Computed values

tungsten molybdenum sulfide (WMoS₄) (P6̄m2, hexagonal) (biaxially strained by +3% in the (0001) plane, cell otherwise fixed) was studied in GFN1-xTB (tight binding) (remark: doubtful: it relaxed to a cell whose proportions differ from the given one's by over 8%), where its calculated direct gap Eg,dir equals 0.796 eV. In experiments on unstrained Mo0.5W0.5S2 (alloy, P63/mmc), the smallest direct gap is 1.86 eV (300 K, A exciton transition energy, exciton binding not added).

HfO2 (P42/nmc) (-2.4% biaxial strain in the (001) plane) was studied in mBJ, where its calculated direct gap Eg,dir equals 6.611 eV. When unstrained HfO2 (phase not stated) is measured, the smallest direct gap is 5.9 eV.

Within HSE06@PBE, AlB₃N₄ (Pmm2, orthorhombic) (at 3 GPa) is found to have a calculated direct gap Eg,dir of 3.980 eV.

indium gallium telluride (InGaTe₂) (P6̄m2, hexagonal) was studied in PBEsol+D3(BJ) (remark: doubtful: the gap is so narrow that the bands may be crossed or inverted), where its calculated direct gap Eg,dir equals 0.245 eV.

Within HSE06@PBE, perovskite sodium metaantimonate is found to have a calculated direct gap Eg,dir of 2.806 eV. Measurements on NaSbO3 (ilmenite, R-3) find a band gap of 3.6 eV.

SnSiO₄ (P6̄m2, hexagonal) was studied in r2SCAN+D3(BJ), where its calculated direct gap Eg,dir equals 3.594 eV.

lithium metatantalate (LiTaO₃) (R3c, rhombohedral) (at 12 GPa) was studied in DFT-PBEsol, where its calculated direct gap Eg,dir equals 4.044 eV. In the lab, LiTaO3 (R3c) at ambient pressure shows a smallest direct gap of 4.9 eV (298 K).

Within PBE+D3(BJ), trigonal Se (P3221) (-3.6% biaxial strain in the (0001) plane, other dimensions held) is found to have a calculated direct gap Eg,dir of 0.282 eV. As measured, unstrained Se (P3221) has a smallest direct gap of 1.95 eV (at an unstated temperature).

Within DFT-PBEsol, lanthanum bismuth aluminum oxide (LaBiAl₂O₆) (P4₂/mcm, tetragonal) is found to have a calculated direct gap Eg,dir of 2.955 eV.

Within MS2, KLiH₂Te₂ (Pm, monoclinic) (+1.6% axial strain in the [001] direction) is found to have a calculated direct gap Eg,dir of 2.803 eV.

scandium aluminum nitride (ScAlN₂) (P3m1, trigonal) was studied in DFT-HSE06, where its calculated direct gap Eg,dir equals 4.611 eV.

A 2D sheet of Bi₂InSbS₆ was studied in DFT-PBEsol, where its calculated direct gap Eg,dir equals 1.348 eV.